Calculations on Bi2Sr3O4Te2 (R-3m) with DD-RSH-CAM+SOC yield a computed direct gap E_g,dir of 1.201 eV.
With ωB97X, we obtain for Kr (Fm-3m) a computed direct gap E_g,dir of 12.92 eV. Experiment gives Kr (solid, Fm-3m) a band gap of 11.6 eV (single crystal).
With HSE06+D3(BJ), we obtain for Sn3Hf2Se10 (C2/m) (+1.5% biaxial strain parallel to (001)) a computed direct gap E_g,dir of 0.832 eV.
Calculations on Ge2C3 (C2/m) with GFN1-xTB (tight binding) (remark: doubtful: the gap is so narrow that the bands may be crossed or inverted) yield a computed direct gap E_g,dir of 0.019 eV.
With DD-r²SCANH, we obtain for C4H8N10O8 (P-1) (+3% biaxial strain parallel to (001)) a computed direct gap E_g,dir of 5.512 eV.
With revM06, we obtain for Al3BNP3 (Cm) ((010) plane strained biaxially by +2%, remaining dimensions unchanged) a computed direct gap E_g,dir of 2.173 eV and a median energy of optical transitions of 7.221 eV.
With DFT-HSE06, we obtain for Ca3ScNSb2 (Immm) (+1% uniaxial strain along [010]) a computed direct gap E_g,dir of 0.743 eV, an elastic strain energy of 0.723 meV/atom and a uniaxial stress (tension positive) of 1.240 GPa.
Calculations on theta-Al2O3 (ε_[100] = +1.2%, uniaxial) with mBJ yield a computed direct gap E_g,dir of 6.830 eV. Measurements on unstrained Al2O3 (hR10, R-3c) find a band gap of 8.7 eV (ceramic, >99% purity).
Calculations on Rb4TeSSe4 (Cm) (+2.4% biaxial strain in the (100) plane) with DFT-r2SCAN yield a computed direct gap E_g,dir of 1.084 eV.
With DD-RSH-CAM, we obtain for LaInGeN2O2 (P3m1) a computed direct gap E_g,dir of 2.420 eV.
Calculations on Ga3InP4 (P3m1) with HSEsol yield a computed direct gap E_g,dir of 1.657 eV.
With HSE06+D3(BJ), we obtain for C18H8N4O2 (C2/m) (+2% uniaxial strain along [100]) a computed direct gap E_g,dir of 2.833 eV.
Calculations on Sr3Sb2O4Te2 (R-3m) with r²SCAN+D3(BJ) yield a computed direct gap E_g,dir of 1.963 eV.
With DFT-r2SCAN, we obtain for C7H4Br2O (P21/m) (+1.5% biaxial strain parallel to (010)) a computed direct gap E_g,dir of 2.458 eV.
Calculations on SnTe (Pnma) (+1% uniaxial strain along [010], other dimensions held) with BEEF-vdW yield a computed direct gap E_g,dir of 0.726 eV. Measurements on unstrained SnTe (NaCl type, Fm-3m) find a band gap of 0.18 eV (300 K).
Calculations on Ag4SiCSe6 (Pm) with DFT-r2SCAN (remark: doubtful: the gap is so narrow that the bands may be crossed or inverted) yield a computed direct gap E_g,dir of 0.334 eV.
Calculations on Al2Ga3InAs2Sb4 (P1) (uniaxially strained by +2% along [010], zero transverse strain) with HSE12 yield a computed direct gap E_g,dir of 1.047 eV.
With r²SCAN+D3(BJ), we obtain for ScBr2I (C2/m) ((001) plane strained biaxially by +2.4%, remaining dimensions unchanged) a computed direct gap E_g,dir of 3.053 eV.
Calculations on zircon-type VScO4 (-3% biaxial strain parallel to (110)) with DFT-HSE06 yield a computed direct gap E_g,dir of 4.347 eV, an elastic strain energy of 16.27 meV/atom and a direction-averaged in-plane stress σ_ip (positive for tension) of -7.398 GPa. Experiment gives unstrained VScO4 (I41/amd) an optical gap of 3.49 eV (77 K, lowest band of the luminescence excitation spectrum).
With DFT-r2SCAN, we obtain for Te2O3F2 (P-1) (ε_[100] = +3.6%, uniaxial) a computed direct gap E_g,dir of 3.979 eV.
With HSE12s, we obtain for CH4N2S (P-421m) a computed direct gap E_g,dir of 5.242 eV.
Calculations on SnCdPbS3 (P3m1) with DFT-HSE06 yield a computed direct gap E_g,dir of 0.933 eV and a hole eff. mass (directional harmonic avg.) of 0.457 m0.
Calculations on C14H4S12 (P21) (-2.4% uniaxial strain along [100]) with optB86b-vdW yield a computed direct gap E_g,dir of 1.242 eV.
Calculations on Cd2Pb3S5 (C2/m) with mBJ yield a computed direct gap E_g,dir of 2.021 eV.